Computed values

According to HSE06@PBE, AlTlF₄ (P4/mmm) (uniaxially strained by +3% along [001]) has a theoretical smallest direct gap of 5.450 eV.
At the GGA-PBEsol level, MnNaH₃ (Pm-3m) ((111)-plane biaxial strain: -0.75%) (remark: not the ground state) shows a magnetic moment of 0.00 μB per atom.
At the GGA-PBEsol level, CoRu₃ (Imm2) (uniaxially strained by +3% along [010]) shows a density of states within about 0.2 eV of the Fermi level of 1.149 states/eV per atom, a mean Fermi velocity of 3.726 10⁵ m/s, a largest spin moment on one atom of 0.011 μB, an energy relative to the unstrained cell of 18.34 meV/atom and a uniaxial stress, positive in tension of 14.52 GPa.
According to HSE, a freestanding sheet of Y₃SbTe₆ has a theoretical band gap of 1.70 eV.
According to r²SCAN, body-centered tetragonal Sn (I4/mmm) has a lattice constant a of 3.963 Å, a lattice constant c of 3.450 Å, a density of 7.277 g/cm³, a mean distance to the nearest neighbour of 3.291 Å, a shortest distance from Sn to its first shell of neighbours of 3.291 Å and a longest distance from Sn to its first shell of neighbours of 3.450 Å. Experiment gives it a = 3.182, c = 5.831 Å (diffraction). Experiment gives Sn (white, I41/amd) a density of 7.304 g/cm³ (293.15 K).
According to HSE, 2H-Si has a theoretical band gap of 1.13 eV. In the lab, it shows an optical gap of 1.2 eV (4H, single crystal).
At the GGA-PBEsol level, Cu₃Ge (P-6m2) ((0001)-plane biaxial strain: +0.75%) shows a volume of 13.0 Å³ per atom.
According to HSE, CrLuO₃ (R-3) (in the LaCrO₃ lattice) has a magnetic moment of 0.00 μB per atom.
According to r2SCAN+D3(BJ), ordered InP₀.₇₅As₀.₂₅ (Cm) has a longitudinal speed of sound in a polycrystal of 4.733 km/s, a transverse speed of sound in a polycrystal of 2.570 km/s and an elastic Debye temperature of 288.0 K.
At the HSE06@PBE level, Nb₃Ga₃N₈ (Pm) shows a theoretical band gap of 2.98 eV.
At the GGA-PBE level, rutile NbO₂ (at p = 6 GPa) shows a density of states within about 0.2 eV of the Fermi level of 0.516 states/eV per atom and an enthalpy relative to the fluorite structure of -130.9 meV/atom.
At the r²SCAN level, Au₄PO₄I (C2/m) shows a volume of 17.1 Å³ per atom.
At the MACE-MPA-0 (machine-learned potential) level, KS3Cl (R3m) shows a volume of 30.6 Å³ per atom.
According to GGA-PBE, InBSb2 (P3m1) has a volume of 27.0 Å³ per atom.
At the CHGNet 0.3.0 (machine-learned potential) level, Ti2Sn3O10 (Cmmm) shows a volume of 11.8 Å³ per atom.
According to GGA-PBE, ordered Sr₀.₅Ca₀.₅O (P-6m2) has an elastic constant C13 of 21.44 GPa, an elastic constant C33 of 252.4 GPa and an elastic constant C44 of 27.48 GPa.